rock salt ScN (001) (Fm-3m), 6.7 Å film; PBEsol; surface energy 1.36 J/m²
In$_2$GaP$_2$As (010) (Imm2), 12.3 Å film; r2SCAN; surface energy 0.75 J/m²
NaLaNi$_2$O$_4$ (010) (Amm2), 7.3 Å film; PBE; mean distance to the nearest neighbour 1.968 Å; distance between the film's outermost nuclei 5.754 Å; shortest distance between two atoms 1.838 Å
AuCuSn$_2$ (P-6m2); PBE; density of states within about 0.2 eV of the Fermi level 0.348 states/eV per atom; shear modulus (Hill average) 26.75 GPa; Young's modulus (Hill average) 71.75 GPa; elastic constant C11 100.2 GPa; elastic constant C12 69.82 GPa; elastic constant C13 50.77 GPa
MgZn$_2$O$_3$ (010) (Imm2), 4.9 Å film; PBE; surface energy 0.93 J/m²
CaCo$_2$P$_2$ (100) (I4/mmm), 5.7 Å film; PBEsol; net magnetic moment 0.00 μB per atom
zinc blende GaP (110) (F-43m), 11.5 Å film; PBE; electron affinity 4.12 eV [experiment: electron affinity = 3.74 eV ((110) face, photoemission ionisation energy less the band gap)]
As$_4$P$_3$Br$_3$, neutral V$_{As}$ (next to 1 As and 4 Br) in a sheet, 30-atom cell, from the pure elements; optB86b-vdW (remark: doubtful: it includes the strain energy of another functional's geometry); formation energy 1.23 eV
ScInN$_2$ (110) (P4/mmm), 9.2 Å film; r2SCAN+D3(BJ)-ATM; computed band gap 0.40 eV
Bi$_2$Pd (I4/mmm), nanosheet, 1 layer; PBE+D3(BJ); cleavage energy 1.05 J/m²
Mg6S4SeTe (P3m1), Cl substituting for S (site 2 of 4), 1 in 16; PBEsol (remark: doubtful: the moment doesn't fit the electron count, so bands are partly filled on this k-mesh); net spin moment of the cell 0.556 μB; largest spin moment on one atom 0.015 μB
Ge$_2$Si$_3$ (100) (C2/m), 17.1 Å film, hydrogen-capped; PET-OMat-S (machine-learned potential); surface energy relative to the bulk and H2 molecules 0.230 J/m²
B1 RbH; PBEsol; lattice constant a 5.926 Å [experiment: a = 6.04 Å (NaCl type (B1))]
NbWS$_3$Se (C2/m), nanosheet, 2 layers; vdW-DF2; density of states within about 0.2 eV of the Fermi level 0.582 states/eV per atom
ScGa$_3$C$_3$ (11-20) (P-6m2), 5.1 Å film; r2SCAN; density of states within about 0.2 eV of the Fermi level 0.131 states/eV per atom
MgCd2S3 (Pmn21), (100) surface, 8.2 Å film; r2SCAN; surface energy 0.52 J/m²
WMoS$_2$Se$_2$, Bi$_{Se}$ (next to 1 Mo and 2 W) in a sheet, 1 in 12; r2SCAN+rVV10 (remark: doubtful); ionization potential 5.99 eV
HfPtSe$_2$Te$_2$, nanosheet; PBEsol (remark: doubtful); density of states within about 0.4 eV of the Fermi level 0.259 states/eV per atom
YCuAs$_2$ (P4/nmm); PBEsol; lattice constant a 3.861 Å; lattice constant c 9.722 Å [experiment: a = 3.888, c = 9.881 Å (293 K, diffraction)]
Na3LiH4 (Pm-3m); PBEsol; hole mass (harmonic mean over directions) 0.961 m_e; shear modulus (Hill average) 23.50 GPa; Young's modulus (Hill average) 54.50 GPa; highest zone-centre vibration of the computed cell 909.7 cm⁻¹; Poisson's ratio (Hill average) 0.160; longitudinal speed of sound in a polycrystal 6.601 km/s
AlN (F-43m), (110) surface, 7.7 Å film; RPBE; computed smallest direct gap 2.557 eV [experiment: AlN (F-43m): smallest direct gap = 5.93 eV (film, spectroscopic ellipsometry)]
CuBiOTe (100) (P4/nmm), 4.1 Å film; r2SCAN; electron affinity 3.80 eV
MgZn$_4$O$_5$ (I-4m2), Al$_{Zn}$ (site 2 of 2), 25% Al; r2SCAN; lattice constant a 3.201 Å; lattice constant c 23.20 Å; mean distance from the doped site to its 4 nearest neighbours 1.829 Å; change in volume per atom 0.301 %
Tl$_3$Br$_2$I (11-20) (P-6m2), 9.1 Å film; PBEsol; electron affinity 2.89 eV